DFT results

Calculations on Mo4Ag3 [Fmmm, no. 69] with MACE-MPA-0 (machine-learned potential) yield an atomic volume of 16.5 Å^3/atom.

Calculations on Ni2CuSn [Fm-3m] (+1% uniaxial strain along [110]) with DFT (PBEsol) yield an atomic volume of 12.8 Å^3/atom. In the lab, unstrained Ni2CuSn (Fm-3m) shows a volume of 13.05 Å³/atom (diffraction).